| crystal | symmetry | method | remark | calculated band gap [eV] | measured |
|---|---|---|---|---|---|
| tetragonal Bi31CoO32Se16 | P4mm | DFT-HSE06 | - | 0.0 | - |
| orthorhombic Cu3NbTe2S2 | Cmm2 | DFT-HSE06 | - | 1.7 | - |
| fluoborite (Mg3(BO3)F3) | - | r²SCAN+rVV10 | - | 6.4 | - |
| CdAlSbS | R3m | G0W0 with spin-orbit coupling | - | 1.1 | - |
| trigonal KAg3Mn(CN)6 | P312 | DFT-HSE06 | - | 3.2 | - |
| orthorhombic BiSbS3 | Pnma | DD-RSH-CAM with spin-orbit coupling | - | 1.6 | - |
| ErTa3O9 | P21/m | DFT-HSE06 | 4f levels left out | 4.1 | - |
| triclinic Sr4Mg4Co3Sn(PO4)8 | P1 | r²SCANh | - | 2.9 | - |
| tetragonal Hf2CdBi2 | I4/mmm | DFT-r2SCAN | - | 0.0 | - |
| triclinic AuZr7O16 | P1 | DFT-HSE06 | - | 1.8 | - |
| cubic Rb2NaYI6 | Fm-3m | DFT-HSE06 | - | 4.1 | - |
| chalcopyrite MgSnP2 | - | DFT-HSE06 | - | 2.1 | - |
| rhombohedral HgNi7C32O32 | R3 | r²SCAN+rVV10 | - | 3.4 | - |
| orthorhombic DyCoO3 | Pnma | DFT-r2SCAN | 4f levels left out | 1.0 | - |
| SbS | P21/c | DFT-HSE06 | - | 1.8 | - |
| orthorhombic MgGeN2 | Pna21 | G0W0 with spin-orbit coupling | - | 4.6 | MgGeN2 (Pna21): band gap 4.28 eV (film, optical transmittance) |
| tetragonal Ta4W | I4/m | DFT-r2SCAN | - | 0.0 | - |
| cubic Zn4B6O13 | I-43m | DFT-HSE06 | - | 5.4 | band gap 5.71 eV (UV cutoff edge in transmission) |
| cubic LaB6 | Pm-3m | r²SCAN+rVV10 | - | 0.0 | - |
| tetragonal Hg16ZnBe15Te32 | I-4 | HSEsol | - | 1.9 | - |
| chalcopyrite MgSnAs2 | - | an optimally tuned hybrid with spin-orbit coupling | - | 1.3 | - |
| SrBeS2 | I-42d | DFT-HSE06 | - | 3.6 | - |
| triclinic Zn16Hf15VO48 | P1 | DFT-HSE06 | - | 3.2 | - |
| tetragonal NaYTe4 | P4/nbm | r²SCANh | - | 0.7 | - |
| monoclinic BaPb7Ti12O32 | Cm | HSE06+D3 | - | 2.9 | - |
| tetragonal BaAu2F8 | I-4 | DFT-HSE06 | - | 4.8 | - |
| monoclinic Sm2(CN2)3 | C2/m | r²SCAN+rVV10 | 4f levels left out | 2.7 | - |
| rhombohedral CaIn2Se4 | R-3m | r²SCAN+rVV10 | - | 0.4 | - |
| Mn16PtCr7O32 | P-1 | DFT-HSE06 | - | 1.9 | - |
| monoclinic Pd2SnAs | P21/c | r²SCAN+rVV10 | - | 0.0 | - |
| triclinic LiTl3O2 | P-1 | DFT-HSE06 | - | 1.2 | - |
| 2H-MoSeS | P63mc | DFT-HSE06 | - | 1.3 | MoSeS (P3m1): optical gap 1.68 eV (film, 1 layer, photoluminescence) |